Computed values

With r²SCAN+D3(BJ), we obtain for a sheet of WReSe4 [Pmmn] (3 layers) a workfunction of 4.27 eV.

With PBEsol, we obtain for a (010)-oriented surface of WTi2 [P21/m] (11.2 Å film) a specific surface energy of 2.28 J/m².

With LDA, we obtain for a (11-20)-oriented surface of Al3InPAs3 [P3m1] (8.1 Å film) a calculated electronic band gap of 1.61 eV.

With MACE-MPA-0 (machine-learned potential), we obtain for Co3W [Pmmn] an average volume per atom of 11.6 A^3/atom. In the lab, Co3W (P63/mmc) shows a volume of 11.69 Å³/atom (diffraction).

With SCAN, we obtain for BaRa2Al3Si3H3 [R3] a strong optical absorption onset E_onset at 10 μm⁻¹ of 1.536 eV, a spectral reflectance at 589 nm of 43.00 %, an optical constant n at 589 nm of 4.443, a k (589 nm) of 1.246, an optical constant n at 193 nm of 0.914 and a k (193 nm) of 1.750.

Calculations on a (11-20)-oriented surface of GeHfO3 [R3m] (5.8 Å film) with HSE06 yield a mean NN distance of 1.864 Å, a geometric slab thickness excluding atomic radii of 6.662 Å and a closest atom–atom distance of 1.794 Å.

Calculations on PtEuGe3 [I4mm] with PBEsol (remark: doubtful) yield an electronic density of states near the Fermi level (within about 0.2 eV) of 0.648 states/eV per atom and a spin polarisation near the Fermi level of 48.14 %.

Calculations on Al6Cu2RuW [Amm2] with PBEsol yield a ΔHf of -0.19 eV per atom.

Calculations on a (110)-oriented surface of InAu2Pr [Fm-3m] (5.0 Å film) with PBEsol yield an electronic density of states near the Fermi level (within about 0.2 eV) of 2.165 states/eV per atom, a spin polarisation near the Fermi level of 78.43 % and a largest local spin magnetic moment μ_spin of 2.137 μ_B.

Calculations on a (11-20)-oriented surface of SnBa3N [P63/mmc] (7.6 Å film) with HSE06 yield a workfunction of 2.14 eV.

Calculations on the point defect W_V (9-fold site) in V4MgO10 [Amm2] (1 in 12) with r2SCAN yield a net spin magnetisation per cell of 7 μ_B and a largest local spin magnetic moment μ_spin of 0.785 μ_B.

With r²SCAN+SOC, we obtain for the point defect Ca_Mg in Ag7MgBa2 [P-4m2] (1 in 4) an electronic density of states near the Fermi level (within about 0.4 eV) of 0.386 states/eV per atom.

Calculations on GaMnGe [P4/nmm] with r2SCAN yield an electronic density of states near the Fermi level (within about 0.4 eV) of 0.442 states/eV per atom, a spin polarisation near the Fermi level of -23.86 % and a largest local spin magnetic moment μ_spin of 3.422 μ_B. In the lab, it shows an ordered moment of 1.66 μB (Cu2Sb type, for Mn, M(I) site).

With vdW-DF-cx, we obtain for Os3O6Br5Cl [Fmm2] (remark: doubtful: it includes the strain energy of another functional's geometry) a ΔHf of -0.89 eV per atom.

Calculations on the point defect Cu_Fe in Fe2O3 (iron sesquioxide) [R-3c] (1 in 16) with r2SCAN (remark: doubtful) yield a lattice parameter along the a axis of 5.081 Å, a c lattice constant of 13.75 Å, an average nearest-neighbor distance at the 6-coordinate dopant site of 2.011 Å and a change in average atomic volume of 18.53 %.

With r2SCAN, we obtain for a two-dimensional (2D) nanosheet of α-zirconium(II) iodide (2 layers) an ionization potential of 4.18 eV.

With PBEsol, we obtain for Al substituting for Zn in BaZnGe3 [I4mm] (1 in 5) an electronic density of states near the Fermi level (within about 0.4 eV) of 0.318 states/eV per atom.

With HSE06+D3, we obtain for a two-dimensional (2D) nanosheet of Pt2Hf3Se10 [C2/m] (1 layer) a mean NN distance of 2.575 Å, a distance between the outermost atomic planes of 3.393 Å, a lattice parameter along the a axis of 3.717 Å and a b lattice parameter of 31.30 Å.

With r2SCAN, we obtain for a (100)-oriented surface of CuPtZr4 [I422] (10.0 Å film) a specific surface energy of 1.92 J/m².

Calculations on AgTi2 [I4/mmm] with r2SCAN yield an average volume per atom of 17.1 A^3/atom.

Calculations on InNiCoSb [Pmma] with HSE06 yield a total magnetic moment per atom of 0.36 μ_B/atom.

With Stillinger-Weber (force field), we obtain for ZnCd4S4Se [R3m] (remark: without LO-TO splitting) an ω_max(Γ) of 423 cm⁻¹.

Calculations on the point defect Pt_Ru⁰ in PdPt4Ru [P4/mmm] (54-atom cell, from the pure elements) with r2SCAN yield an E_f of 0.08 eV.

Calculations on a (010)-oriented surface of Mn2ScYCSi2 [Cm] (7.4 Å film) with HSE06 yield a total magnetic moment per atom of 0.99 μ_B/atom.